DFT results

Cs$_{2}$LiBiCl$_{6}$ (space group P4/mmm, #123) | PET-OMat-S (machine-learned potential) | lowest optical phonon at the zone centre (negative if imaginary): -125.0 cm⁻¹
VSn$_{2}$S$_{2}$Se$_{4}$ (space group Cm, #8) | PBE+D3(BJ) | density of states within about 0.2 eV of the Fermi level: 0.495 states/eV per atom | spin polarisation near the Fermi level: 60.37 % | largest spin moment on one atom: 1.171 μB
CuZnCr4O8 (space group I-4m2), +3.6% biaxial strain in the (100) plane, other dimensions held | DFT-PBEsol | mean distance to the nearest neighbour: 1.995 Å | shortest distance from Zn to its first shell of neighbours: 2.004 Å | longest distance from Zn to its first shell of neighbours: 2.029 Å
Zr5C2N3 (space group R-3m) | DFT (r2SCAN) | formation energy: -1.6 eV per atom
GaAlO$_{3}$ (space group Cm, #8) | DFT (LDA) | hole mass (harmonic mean over directions): 3.485 m_e
Ag$_{2}$PdSn (space group Pm, #6) | SevenNet-0 (machine-learned potential) (remark: without LO-TO splitting) | highest zone-center phonon frequency: 151 cm⁻¹
AlNbSb$_{2}$Cl$_{2}$ (space group P2/m, #10) | PBE+D3(BJ) | density of states within about 0.2 eV of the Fermi level: 0.612 states/eV per atom
RbNaCuBr$_{4}$ (space group I-4m2, #119) | PET-OMat-S (machine-learned potential) | bulk modulus: 11 GPa
ScHgC2 (space group P4/nmm) | PET-OMat-S (machine-learned potential) | lowest optical phonon at the zone centre (negative if imaginary): -71.34 cm⁻¹
CdZnTe2 (space group P3m1) | DFT (LDA) | lowest optical phonon at the zone centre (negative if imaginary): 28.61 cm⁻¹
CaCu5-type LaCo5 (space group P6/mmm) | DFT-PBEsol | lattice constant a: 4.945 Å | lattice constant c: 3.937 Å | density: 8.637 g/cm³ | mean distance to the nearest neighbour: 2.502 Å | shortest distance from Co to its first shell of neighbours: 2.431 Å | longest distance from Co to its first shell of neighbours: 2.472 Å [measured: a = 5.12, c = 3.98 Å, density 8.05 g/cm³ (CaCu5 type)]
ordered W$_{0.5}$Mo$_{0.5}$S$_{2}$, two-dimensional crystal, +2.25% equibiaxial in-plane strain | hybrid DFT (HSE06) | calculated smallest direct gap: 2.114 eV
Cs3RbLi2In2Br12 (space group R3m) | DFT (r2SCAN) | formation energy: -1.7 eV per atom
Ti$_{3}$VO$_{8}$ (space group Cmmm, #65), (100) in-plane biaxial strain of +1.2% | DFT-PBEsol | volume: 10 Å³ per atom
ScAlO$_{3}$ (space group R3c, #161) | DFT-PBEsol | hole mass (harmonic mean over directions): 1.063 m_e
ThCN (space group C2/m, #12), (100) in-plane biaxial strain of -1% | hybrid DFT (HSE06) | calculated band gap: 2.2 eV